We ran PBEsol on MnPtTeSe (space group Pma2) (2 + 2 superlattice) and found that its volume is 19.2 A^3/atom.
When tetragonal CsKSn2I6 (space group P4/mmm, tetragonal) (2 + 2 superlattice) is calculated with PET-OMat-S+D3(BJ) (machine-learned potential), the volume is 47.2 A^3/atom.
When rhombohedral Ni3S2 is calculated with PET-OMat-S (machine-learned potential), the volume is 13.4 A^3/atom. Experiment gives it a volume of 13.50 Å³/atom (diffraction).
When Li2InAs (space group P4/mmm) is calculated with PET-OMAD-S (machine-learned potential), the volume is 17.2 A^3/atom.
We ran SevenNet-l3i5 (machine-learned potential) on tetragonal Fe2Co3Pt3 (space group P-4m2, tetragonal) and found that its volume is 12.9 A^3/atom.
We ran SevenNet-l3i5 (machine-learned potential) on 2H delafossite CuGaO2 and found that its volume is 11.4 A^3/atom. Experiment gives CuGaO2 (R-3m) a volume of 11.32 Å³/atom (diffraction).
When orthorhombic PdCd2Zn (space group Pmm2, orthorhombic) is calculated with PET-MAD-S 1.6 (machine-learned potential), the volume is 17.3 A^3/atom.
We ran PBEsol on monoclinic AlInGa2Sb4 (space group Pm, monoclinic) (3 + 3 superlattice) and found that its volume is 30.2 A^3/atom.
When anatase-type ZrO2 (space group I4_1/amd, tetragonal) is calculated with PET-OMat-S (machine-learned potential), the volume is 14.6 A^3/atom. Experimentally, ZrO2 (P21/c) has a volume of 11.70 Å³/atom (diffraction).
When Ta2W2GeSi7 (space group Pm) (2 + 2 superlattice) is calculated with r²SCAN, the volume is 14.2 A^3/atom.
We ran PET-MAD-S 1.6 (machine-learned potential) on tetragonal Cd4S2TeSe (space group P-4m2, tetragonal) (2 + 2 superlattice) and found that its volume is 28.5 A^3/atom.
We ran PET-MAD-S 1.6 (machine-learned potential) on trigonal ZnCdHg4S2Te4 (space group P3m1, trigonal) (1 + 1 superlattice) and found that its volume is 31.0 A^3/atom.
We ran PBE on hexagonal Co3Ag (space group P6_3/mmc, hexagonal) and found that its volume is 12.7 A^3/atom.
We ran MACE-MPA-0 (machine-learned potential) on monoclinic NiPdGe2 (space group P2_1/m, monoclinic) (1 + 1 superlattice) and found that its volume is 15.1 A^3/atom.
We ran PBEsol on tetragonal CsAlF4 (space group I-4m2, tetragonal) and found that its volume is 19.3 A^3/atom. In the lab, CsAlF4 (P-62m) shows a volume of 16.12 Å³/atom (diffraction).
We ran LDA+U on Cu2ScGaO4 (space group P-6m2) (2 + 2 superlattice) and found that its volume is 11.5 A^3/atom.
When tetragonal Pb2Sn2Se2TeS (space group P4/mmm, tetragonal) (3 + 3 superlattice) is calculated with SevenNet-l3i5 (machine-learned potential), the volume is 29.6 A^3/atom.
When monoclinic BaNiPdAs2 (space group P2_1/m, monoclinic) (1 + 1 superlattice) is calculated with PET-OMat-S (machine-learned potential), the volume is 21.8 A^3/atom.
When fcc Ir (space group Fm-3m) is calculated with SevenNet-l3i5 (machine-learned potential), the volume is 14.6 A^3/atom. Experimentally, it has a volume of 14.15 Å³/atom (diffraction).
When tetragonal La2SbF2Br (space group P4mm, tetragonal) is calculated with PBE, the volume is 23.3 A^3/atom.
We ran PET-OMAD-S (machine-learned potential) on monoclinic Ga2AlInAs2Sb2 (space group Pm, monoclinic) (2 + 2 superlattice) and found that its volume is 26.9 A^3/atom.
We ran PBE on monoclinic Ta2PSbS2 (space group Cm, monoclinic) and found that its volume is 19.6 A^3/atom.
When orthorhombic ZrVSiGe (space group Pmm2, orthorhombic) is calculated with MACE-MPA-0 (machine-learned potential) (remark: doubtful: it relaxed to a cell whose proportions differ from the given one's by over 8%), the volume is 16.8 A^3/atom.
We ran PET-OMat-S (machine-learned potential) on Al2SbAs (space group Pca21) (2 + 2 superlattice) and found that its volume is 26.6 A^3/atom.
We ran MACE-MPA-0 (machine-learned potential) on orthorhombic AlGaPAs (space group Pmm2, orthorhombic) (3 + 3 superlattice) and found that its volume is 22.1 A^3/atom.
We ran LDA on orthorhombic Ti4Si2PbGe (space group Pmmm, orthorhombic) (1 + 1 superlattice) (remark: doubtful: the cell's symmetry or starting geometry may have kept it from a lower structure) and found that its volume is 15.7 A^3/atom.
When trigonal Mg3AsP (space group P3m1, trigonal) (1 + 1 superlattice) is calculated with PBEsol, the volume is 20.1 A^3/atom.
When rhombohedral Hg2Zn2TeSSe2 (space group R3m, rhombohedral) (2 + 2 superlattice) is calculated with Stillinger-Weber (force field), the volume is 25.8 A^3/atom.
We ran MACE-MPA-0+D3(BJ) (machine-learned potential) on rhombohedral Ba2CuO2Br (space group R-3m, rhombohedral) and found that its volume is 26.4 A^3/atom. When it is measured, the volume is 25.94 Å³/atom (diffraction).
When trigonal ZnCdSeTe (space group P3m1, trigonal) (1 + 1 superlattice) is calculated with Stillinger-Weber (force field), the volume is 28.1 A^3/atom.
When trigonal Ag2AlGaTe4 (space group P3m1, trigonal) (1 + 1 superlattice) is calculated with PBEsol, the volume is 30.3 A^3/atom.
We ran GFN1-xTB (tight binding) on hexagonal GeSi2C3 (space group P6_3mc, hexagonal) and found that its volume is 11.6 A^3/atom.